DFT results

Formula	Space group	System	measured	Method	Remark	Result
ReMoS3Te	P3m1	-	-	LDA	-	density of states within about 0.2 eV of the Fermi energy 0.357 states/eV per atom
ZrZn4Sb2As2	P4/mmm	under biaxial strain of +3% in the (001) plane	-	GGA-PBE	-	density of states within about 0.2 eV of the Fermi energy 0.300 states/eV per atom; half-trace of the in-plane stress tensor (compression negative) 2.631 GPa
Al5Ni2CoPt2	C2/m	+1.6% uniaxial deformation along [010], cell otherwise fixed	-	GGA-PBEsol	-	density of states within about 0.2 eV of the Fermi energy 0.429 states/eV per atom; E_strained − E_unstrained 2.939 meV/atom; uniaxial stress σ (positive in tension) 4.665 GPa
SnSSe	R3m	-	-	PBE+D3(BJ)	-	density of states within about 0.2 eV of the Fermi energy 0.322 states/eV per atom; average Fermi velocity 5.570 10⁵ m/s; c11 107.6 GPa; c12 43.55 GPa; c13 32.49 GPa; c33 65.21 GPa
Sn3Ge4Si3	Cm	-	-	r²SCAN	-	density of states within about 0.2 eV of the Fermi energy 0.035 states/eV per atom
SnPdAg2	Pm	under biaxial strain of -2% in the (001) plane	-	GGA-PBE	-	density of states within about 0.2 eV of the Fermi energy 0.376 states/eV per atom; E_strained − E_unstrained 5.236 meV/atom; half-trace of the in-plane stress tensor (compression negative) -2.261 GPa
Ni6PtFe	Fm-3m	-3% uniaxial deformation along [111]	-	GGA-PBEsol	-	density of states within about 0.2 eV of the Fermi energy 1.127 states/eV per atom; spin polarization near EF -67.19 %; maximum local spin moment 2.951 μB; E_strained − E_unstrained 12.06 meV/atom; uniaxial stress σ (positive in tension) -11.59 GPa
CuZn4	C2/m	+1% uniaxial strain along [100]	-	AM05	-	density of states within about 0.2 eV of the Fermi energy 0.175 states/eV per atom
titanium arsenide (TiAs)	Fm-3m	-	-	GGA-PBE	-	density of states within about 0.2 eV of the Fermi energy 0.800 states/eV per atom; average Fermi velocity 4.277 10⁵ m/s; G_Hill 62.64 GPa; Young's modulus E in the Hill approximation 159.4 GPa; c11 274.4 GPa; c12 37.68 GPa
CdHf2	I4/mmm	-	-	r²SCAN	-	density of states within about 0.2 eV of the Fermi energy 0.613 states/eV per atom; average Fermi velocity 3.419 10⁵ m/s
Sn2MoSe6	C2/m	using the MoSn2S6 cell parameters	-	r²SCAN+rVV10	-	density of states within about 0.2 eV of the Fermi energy 0.317 states/eV per atom; spin polarization near EF 22.13 %; maximum local spin moment 1.173 μB
CoRuSi4	R-3m	P = 1.5 GPa	-	LAK	-	density of states within about 0.2 eV of the Fermi energy 0.272 states/eV per atom
SnGe	F-43m	-	-	GGA-PBEsol	doubtful	density of states within about 0.2 eV of the Fermi energy 0.054 states/eV per atom
diindium tritelluride (In2Te3)	-	2D form	-	GGA-PBE	-	density of states within about 0.2 eV of the Fermi energy 0.376 states/eV per atom
VPbNAs	P3m1	-	-	GGA-PBEsol	-	density of states within about 0.2 eV of the Fermi energy 0.492 states/eV per atom; average Fermi velocity 5.898 10⁵ m/s; spin polarization near EF 15.04 %; maximum local spin moment 1.356 μB
VCrTe4	P-6m2	-	-	r²SCAN+rVV10	doubtful	density of states within about 0.2 eV of the Fermi energy 0.361 states/eV per atom; spin polarization near EF 62.83 %
AuGa2	Fm-3m	-	-	GGA-PBE	-	density of states within about 0.2 eV of the Fermi energy 0.327 states/eV per atom; average Fermi velocity 11.45 10⁵ m/s; G_Hill 13.51 GPa; Young's modulus E in the Hill approximation 37.78 GPa; c11 74.09 GPa; c12 55.54 GPa
TiZrHfN3	Imm2	-0.8% uniaxial deformation along [100]	-	GGA-PBEsol	-	density of states within about 0.2 eV of the Fermi energy 0.383 states/eV per atom; E_strained − E_unstrained 0.854 meV/atom; uniaxial stress σ (positive in tension) -3.132 GPa
Au2Ti	I4/mmm	-	-	GGA-PBE	-	density of states within about 0.2 eV of the Fermi energy 0.585 states/eV per atom; average Fermi velocity 2.339 10⁵ m/s; spin polarization near EF 43.63 %; maximum local spin moment 0.275 μB
SnPt2Si	Pmn21	under biaxial strain of +2% in the (001) plane	-	r²SCAN	-	density of states within about 0.2 eV of the Fermi energy 0.283 states/eV per atom; half-trace of the in-plane stress tensor (compression negative) 3.667 GPa
B8 ferrous oxide	P63/mmc	-	FeO (Fm-3m): ordered moment 4.03 μB (for Fe, for the composition Fe₀.₉₉O, at 8 K, by neutron diffraction, on a powder)	GGA-PBEsol	-	density of states within about 0.2 eV of the Fermi energy 0.810 states/eV per atom; average Fermi velocity 1.804 10⁵ m/s; maximum local spin moment 3.301 μB
δ-tantalum mononitride	-	-	-	r²SCAN	doubtful	density of states within about 0.2 eV of the Fermi energy 0.363 states/eV per atom
C15 Mo2Zr	-	-1.6% uniaxial deformation along [110]	-	GGA-PBEsol	-	density of states within about 0.2 eV of the Fermi energy 0.544 states/eV per atom; E_strained − E_unstrained 2.698 meV/atom; uniaxial stress σ (positive in tension) -2.928 GPa
MoNbSe4	P-6m2	-	-	GFN1-xTB (tight binding)	-	density of states within about 0.2 eV of the Fermi energy 0.806 states/eV per atom